Simulation summary

cesium nitrite (CsNO2) [Cmcm] by r2SCAN+rVV10 -> volume 19.6 Å³ per atom
rubidium potassium oxide (RbKO) [R-3m] by DD-r2SCANH with spin-orbit coupling -> excess of the least direct gap over the band gap by DD-r2SCANH 0.28 eV
thallium aluminum chromium fluoride (Tl2AlCrF6) [I4/mmm] by r2SCANh -> volume 15.4 Å³ per atom
Ta4O7Cl5 [Cmmm], start: HSE06 by GW (G₀W₀@HSE06) -> theoretical band gap 2.96 eV
CaCd(CO3)2 [P-6] by HSE06 -> theoretical band gap 4.70 eV
Mn6Ru2Cu intermetallic [I4/mmm] by PBE -> energy of formation 0.09 eV per atom
PbTiO3 [R-3] by r2SCAN+rVV10 -> energy of formation -2.56 eV per atom [expt.: PbTiO3 (P4mm): formation enthalpy = -1194 kJ/mol (298 K, Kubaschewski's thermochemical tables)]
CeRu3Al2 intermetallic [P6/mmm] by PBE -> net moment 0.00 μB per atom